Calculated properties

formula & symmetry & system & expt. & theory & remark & result \\
\hline
orthorhombic NaLaZr₂O₆ (sodium lanthanum zirconium oxide) & #65 & - & - & DFT-PBE & - & calculated density 5.277 g/cm3; average distance from each atom to its closest neighbor 2.192 Å; a 8.114 Å; b 8.201 Å; lattice parameter c 4.165 Å; average distance from the Zr site to its 6 nearest neighbors 2.094 Å \\
cubic magnesia & #225 & ε_[111] = +2%, uniaxial & unstrained MgO (Fm-3m): band gap = 7.8 eV & DFT-PBEsol & - & calculated direct band gap 4.446 eV \\
orthorhombic HgPNI₂ & #38 & - & - & rev-vdW-DF2 & - & a 4.017 Å; lattice parameter c 7.122 Å; calculated density 5.197 g/cm3; average distance from each atom to its closest neighbor 2.245 Å \\
tetragonal ordered Mg₀.₅Cd₀.₅Te & #122 & - & - & DFT-PBE & without LO-TO splitting & maximum zone-center phonon frequency (no LO-TO splitting) 247 1/cm \\
rhombohedral Mg₂CaHgO₄ (magnesium calcium mercury oxide) & #160 & under 15 GPa & - & vdW-DF & - & effective mass of electrons 0.46 m_e \\
hexagonal ThIrZn intermetallic & #189 & - & - & DFT-PBEsol & - & mean atomic volume 19.9 Å³/atom \\
Pt3NiGe2Si2 & Pm & -3% biaxial strain in the (001) plane & - & DFT-PBE & - & density of states within about 0.2 eV of the Fermi energy 0.320 states/eV per atom; E_strained − E_unstrained 22.00 meV/atom; average in-plane stress (tensile positive) -7.608 GPa \\
hexagonal HfSiC₂ & #186 & - & - & optB86b-vdW & - & effective mass of electrons 0.51 m_e \\